With PBE, we obtain for HfTiSi2 (space group Pmc21) a density of states within about 0.2 eV of the Fermi energy of 0.286 states/eV per atom.

Calculations on ordered AgBr0.5Cl0.5 (space group P4/mmm) with GFN1-xTB (tight binding) yield an average volume per atom of 23.5 Å³ per atom.

With r2SCAN, we obtain for a neutral N interstitial in Ag5Pb2O6 (space group P-31m) (26-atom cell) a maximum host-atom displacement Δr_max of 1.253 Å.

With r2SCAN, we obtain for a neutral Sb vacancy (V_{Sb}) (site 1 of 5) in In3Al3AsSb5 (space group Pmm2) (24-site supercell) a calculated electronic gap between occupied and empty levels of 0.000 eV.

With r2SCAN, we obtain for cubic Laves phase MgZn2 a unit-cell edge length a of 7.276 Å.

Calculations on a neutral Ge-on-Sn antisite in SnGeSiN4 (space group P21/m) (28-atom cell) with PBE yield a calculated width of the largest electronic gap close to E_F of 1.527 eV and a calculated electronic gap between occupied and empty levels of 1.527 eV.

With PBE, we obtain for BaPd2SbBi (space group Pmm2) a density of states within about 0.4 eV of the Fermi energy of 0.531 states/eV per atom.

With PBE, we obtain for the LaIrSi3(100) surface (space group I4mm) (6.4 Å thin film) a surface energy of 1.22 J m⁻².

Calculations on a 2D sheet of InSbTe3 (space group R3m) (1L) with PBE+D3(BJ) yield a mean nearest-neighbour distance of 2.975 Å, a thickness between the outermost atoms of 7.133 Å and a unit-cell edge length a of 4.250 Å.

Calculations on the (100) surface of InTaO2S2 (space group Cmmm) (6.8 Å film) with SevenNet-l3i5 (machine-learned potential) yield a surface energy of 0.53 J m⁻².

Calculations on a 2D sheet of Al4Ga2Te3Se3 with PET-OMAD-S (machine-learned potential) (remark: doubtful: the cell and its end members may not have kept one structure) yield an alloy formation energy referenced to the corresponding Al2TeSe and Ga2TeSe sheets of -9.846 meV per atom.

Calculations on the RhCo(11-20) surface (space group R-3m) (7.8 Å thin film) with PBEsol yield a total magnetic moment per atom of 1.20 μB/atom.

Calculations on PtNi3Si4 (space group Pm) with PBEsol yield a density of states within about 0.4 eV of the Fermi energy of 0.281 states/eV per atom.

With PET-OMat-S (machine-learned potential), we obtain for TiPtSi2 (space group Pmc21) (remark: without LO-TO splitting) a top zone-centre optical mode of 390 cm⁻¹.

Calculations on a sheet of AlCl3 (under +1% of biaxial strain in its plane) with PBEsol yield an electron affinity χ of 2.34 eV.

With PBE+D3(BJ), we obtain for the (11-20) surface of CdHgS2 (space group P3m1) (6.3 Å film) a calculated direct gap E_g,dir of 1.830 eV.

Calculations on a slab model of the (110) surface of SiS2 (silicon disulfide) (t ≈ 14 Å, outermost S atoms replaced with O) with HSE06 yield an electron affinity χ of 4.05 eV.

Calculations on the (110) surface of WP (tungsten phosphide) (space group I41md) (5.7 Å thin film) with PBEsol yield a density of states within about 0.2 eV of the Fermi energy of 0.793 states/eV per atom.

With PBE, we obtain for the Mn3Ir(0001) surface (space group P63/mmc) (4.0 Å thin film) (remark: doubtful) a density of states within about 0.2 eV of the Fermi energy of 1.120 states/eV per atom.

With PBEsol, we obtain for a slab model of the (100) surface of ordered Sc0.5In0.5N (≈10-Å-thick layer, film plane {110} in the underlying cubic frame, outermost Sc exchanged for Ga) an electron work function of 4.62 eV.

Experimentally, BN (R3m) has an optical gap of 6.15 eV (film, 1 layer, 4 K, deep-UV reflectance contrast). Calculations on a 2D sheet of r-boron nitride (4 monolayers) with non-SCC DFTB+LJ (tight binding) yield a calculated energy gap of 3.94 eV.

Calculations on the (11-20) surface of NiAg (space group P-6m2) (5.5 Å film) with PET-OMat-S (machine-learned potential) yield a surface energy of 1.17 J m⁻².

With LDA, we obtain for a neutral Si vacancy (V_{Si}) (site 4 of 4) in ordered Zr0.5Ti0.5Si2 (space group Amm2) (30-site supercell) a density of states within about 0.4 eV of the Fermi energy of 0.310 states/eV per atom.

Calculations on the (110) surface of rock-salt SnSe (space group Fm-3m) (14.9 Å film) with PBEsol yield a mean nearest-neighbour distance of 2.865 Å, a vertical distance between the film's topmost and bottommost nuclei of 12.38 Å and a minimum nearest-neighbour distance of 2.810 Å.